Calculated properties

## B20 PtAl
rSCAN results
volume: 14.5 Å³ per atom

## aluminum tantalate (AlTaO4) in P-4m2, #115
DFT-PBE results
volume: 10.1 Å³ per atom
experiment: AlTaO4 (C2/m): volume = 11.73 Å³/atom (diffraction)

## Cu3Ag3Sn2 in Pmm2, #25, -1% isotropic strain within the (001) plane
DFT-PBEsol results
volume: 16.0 Å³ per atom

## GaAl6N7 in R3m, #160, +1.5% isotropic strain within the (0001) plane
PET-OMAD-S+D3(BJ) (machine-learned potential) results
volume: 10.7 Å³ per atom

## Pd in Fm-3m
DFT-PBE results
volume: 15.3 Å³ per atom
experiment: volume = 14.71 Å³/atom (diffraction)

## Cs5RbCl6 in P2/m, #10
DFT-PBE results
volume: 36.1 Å³ per atom

## γ′-TiCo3
PET-OMat-S (machine-learned potential) results
volume: 11.4 Å³ per atom
experiment: volume = 11.80 Å³/atom (diffraction)

## CsCl-type ruthenium monosilicide in Pm-3m, #221
PET-MAD-S 1.6 (machine-learned potential) results
volume: 12.4 Å³ per atom

## FePtNi2 in P2/m, #10, +1.5% isotropic strain within the (010) plane
MACE-MPA-0 (machine-learned potential) results
volume: 12.7 Å³ per atom

## tetragonal cesium superoxide, -1% isotropic strain within the (001) plane
SevenNet-l3i5 (machine-learned potential) results
volume: 24.0 Å³ per atom
experiment: unstrained CsO2 (I4/mmm): volume = 24.55 Å³/atom (diffraction)

## Re3N2S3 in P-62m
PET-OMAD-S (machine-learned potential) results
volume: 12.4 Å³ per atom

## Zn6S3SeTe2 in P3m1, #156
Stillinger-Weber (force field) results
volume: 23.4 Å³ per atom

## Cr6Co16Ge7 in Fm-3m, #225
DFT-PBE results
volume: 12.4 Å³ per atom

## PbBiO2Cl in Cmcm
DFT (LDA) results
volume: 18.4 Å³ per atom
experiment: volume = 19.49 Å³/atom (diffraction)

## weberite-type Y3TaO7 in C2221, #20
DFT-PBEsol results
volume: 13.1 Å³ per atom
experiment: volume = 13.17 Å³/atom (diffraction)

## InAlO3 in R3c, #161, +2% isotropic strain within the (0001) plane
MACE-MPA-0 (machine-learned potential) results
volume: 10.8 Å³ per atom